First-principles data

KMo₃S₃ (space group P6₃/m) by r2SCAN => formation energy -0.95 eV/atom
AgHf₅Sb₃ (space group P6₃/mcm), no spin by r2SCAN => formation energy -0.48 eV/atom
CdGeIn₂N₄ (space group I4̄2m) by r2SCAN => formation energy -0.09 eV/atom
Al₄NiZn (space group I4₁/amd) by r2SCAN => formation energy -0.27 eV/atom
Ca(H₂PO₄)₂·H₂O (space group P1̄) by HSE06+D3 => formation energy -1.91 eV/atom [measured: formation enthalpy = -3418 kJ/mol for Ca(H2PO4)2(H2O) (298 K)]
Ag₂Cl₃Li (space group P3̄m1) by r2SCAN => formation energy -1.10 eV/atom
C₃Ga₂Hf₅ (space group R3̄m) by r2SCAN => formation energy -0.91 eV/atom
GaNaTe₄Zn₂ (space group I4̄2m) by r²SCAN+rVV10 => formation energy -0.56 eV/atom
Al₅LiS₈ (space group F4̄3m) by r2SCAN => formation energy -1.30 eV/atom
H₆Hf₂Li (space group Immm) by r2SCAN => formation energy -0.50 eV/atom
Li₂NiO₇P₂ (space group P2₁) by r²SCAN+U => formation energy -2.38 eV/atom
CoPZr₂ (space group P2₁/m) by r2SCAN => formation energy -0.96 eV/atom
CoP₂Sc₃ (space group Pnma) by r2SCAN => formation energy -1.23 eV/atom
CdCu₂GeSe₂Te₂ (space group C2) by r2SCAN => formation energy -0.32 eV/atom
monoclinic zinc diarsenide by r2SCAN => formation energy -0.22 eV/atom [measured: formation enthalpy = -73.61 kJ/mol (emf of a molten-salt cell)]
AlC₂Cr₄Ge (space group P6̄m2) by r2SCAN => formation energy -0.07 eV/atom